First-principles data

DFT-r2SCAN run on RuNi in R-3m, (11-20)-oriented surface, 7.8 Å thick film finished: WF = 4.52 eV
MACE-MPA-0 (machine-learned potential) run on MgZnTe2 in Pmn21, (100)-oriented surface, 4.5 Å thick film finished: surface formation energy = 0.20 J/m2
DFT-PBEsol run on rock-salt SrTe, (110)-oriented surface, 11.7 Å thick film finished: calculated minimum direct band gap = 1.313 eV; vs experiment: bulk SrTe (Fm-3m): smallest direct gap = 3.6 eV (optical spectroscopy)
DFT-PBE run on Nb2S5 in C2, (100) surface, 11.7 Å film finished: ⟨dNN⟩ = 2.280 Å, geometric slab thickness excluding atomic radii = 10.57 Å, minimum nearest-neighbour distance = 2.166 Å
DFT-PBE run on CoNiSi4 in R-3m, (11-20)-oriented surface, 5.7 Å thick film (remark: doubtful: it includes the strain energy of another functional's geometry) finished: surface formation energy = 1.56 J/m2
revPBE+D3(BJ) run on Ge3C in P3m1, (11-20) surface, 7.2 Å film (remark: doubtful: it includes the strain energy of another functional's geometry) finished: surface formation energy = 0.76 J/m2
DFT (LDA) run on RhCo2 in P-3m1 finished: total magnetic moment per atom = 1.26 Bohr magnetons per atom
SevenNet-0 (machine-learned potential) run on GeO in P4/nmm, v_O^0, 32-atom supercell, Ge-rich conditions (remark: doubtful: it includes the strain energy of another functional's geometry) finished: formation energy = 0.99 eV
PET-MAD-S 1.6 (machine-learned potential) run on B4 MgO, Ga_Mg, 1 of 18 replaced finished: substitution energy E_sub = 2.77 eV
TPSS run on monoclinic In2Ge2O7, (110)-oriented surface, 16.0 Å thick film finished: electron affinity = 5.78 eV
DFT (LDA) run on Sb8TeS11, sheet finished: ⟨dNN⟩ = 2.530 Å, separation of the outermost nuclei along the surface normal = 5.048 Å, lattice parameter a = 7.628 Å, cell length b = 10.63 Å, mean nearest-neighbour (NN) distance of tellurium for a coordination number of 3 = 3.021 Å, mean nearest-neighbour (NN) distance of sulfur for a coordination number of 3 = 2.670 Å
HSE06@PBE run on skippenite (Bi2Se2Te) finished: calculated minimum direct band gap = 1.174 eV; vs experiment: Bi2Se2Te (alloy, R-3m): band gap = 0.25 eV (ARPES at 10-80 K)
DFT-PBE run on PtHg2GaPb2 in R-3m, Pt_Ga^0, 24 atoms per supercell finished: mean radial displacement of the defect's first coordination shell (positive outward) = -0.086 Å, maximum host-atom displacement = 0.134 Å
DFT-PBE run on YLuAl2O6 in R32 finished: formation enthalpy = -3.31 eV atom⁻¹
DFT-PBEsol run on TiTaO4 in I41md, Mn_Ti, 25% Mn doping (remark: doubtful) finished: density of states N(E) averaged over approximately EF ± 0.4 eV = 0.311 states/eV per atom, spin polarisation near the Fermi level = 47.46 %
DFT-PBE run on TiZrN2 in R-3m, v_N^0, 28 atoms per supercell finished: density of states N(E) averaged over approximately EF ± 0.4 eV = 0.412 states/eV per atom